[r2SCAN] tetragonal Ta2Fe (I4/mcm): ΔEf = -0.01 eV per atom
[r2SCAN] tetragonal Na3W2Mo2O13 (I4/mmm): ΔEf = -2.23 eV per atom
[r2SCAN+U] rhombohedral Mn2PtReF12 (R-3): ΔEf = -2.36 eV per atom
[r2SCAN] orthorhombic titanium trihydride (TiH3) (Pnnm): ΔEf = -0.24 eV per atom
[r2SCAN] orthorhombic MnZrSe3 (Fddd): ΔEf = -1.27 eV per atom
[r2SCAN+U+rVV10] tetragonal K2NiBrCl4 (P4/mmm): ΔEf = -1.36 eV per atom
[r2SCAN] CdAl2GeN4 (Pc): ΔEf = -0.83 eV per atom
[r2SCANh] ilmenite silver antimonate (R-3): ΔEf = -1.14 eV per atom
[r2SCAN+rVV10] tetragonal ordered Ba0.5Ca0.5Te (P4/nmm): ΔEf = -1.96 eV per atom
[r2SCAN] RbCdBr3 (I4/mcm): ΔEf = -1.44 eV per atom; vs lab value: RbCdBr3 (Pnma): formation enthalpy = -727 kJ/mol (by solution calorimetry)
[r2SCAN] rhombohedral Mg2FeAl3S8 (R3m): ΔEf = -1.21 eV per atom
[HSE06] monoclinic TlAuI2 (C2/m): ΔEf = -0.45 eV per atom
[r2SCAN] cubic MnRhIrSi (F-43m): ΔEf = -0.66 eV per atom
[r2SCAN] hexagonal Hf7Ti2P (P-6m2): ΔEf = -0.21 eV per atom
[r2SCAN] rhombohedral Rb2SF6 (R3m): ΔEf = -2.23 eV per atom
[r2SCAN+rVV10] rhombohedral NaMn2Cd2P3 (R3m): ΔEf = -0.39 eV per atom
[r2SCAN] La3Mn2Fe3O12 (R3): ΔEf = -2.58 eV per atom
[r2SCAN] monoclinic LiLaSi2S6 (C2): ΔEf = -1.26 eV per atom
[PBE] tetragonal Ag2PdTaSe4 (I-42m): ΔEf = -0.26 eV per atom
[r2SCAN+rVV10] trigonal CdSc2Se4 (P-3m1), non-spin-polarized: ΔEf = -1.55 eV per atom
[r2SCAN] Zr4BeP (I422): ΔEf = -0.70 eV per atom
[r2SCAN] orthorhombic Au2HgP2 (Cmcm): ΔEf = -0.20 eV per atom
[r2SCAN] cubic Mo3GaC (Pm-3m): ΔEf = 0.11 eV per atom
[PBE] monoclinic KBaVSe4 (P21/m): ΔEf = -1.25 eV per atom
[HSE06] orthorhombic Cs2BaF4 (Pbca): ΔEf = -3.24 eV per atom
[r2SCAN+U] orthorhombic FeTiRuO6 (Cmmm): ΔEf = -2.01 eV per atom
[PBE] monoclinic K3VO3S (P21/m): ΔEf = -1.93 eV per atom
[HSE06] LiBa2AgBi2 (P-6m2): ΔEf = -0.90 eV per atom
[HSEsol] cubic Cs2SbIBr6 (Fm-3m): ΔEf = -1.03 eV per atom
[r2SCAN] tetragonal LaPtSb2 (P4/nmm): ΔEf = -0.95 eV per atom
[r2SCAN] PbFCl-type yttrium oxychloride: ΔEf = -3.42 eV per atom; vs lab value: formation enthalpy = -1005 kJ/mol, or -3.472 eV/atom (powder, 298 K, solution calorimetry in 4 N HCl)
[r2SCAN] monoclinic BaAlBO4 (P21/c): ΔEf = -3.07 eV per atom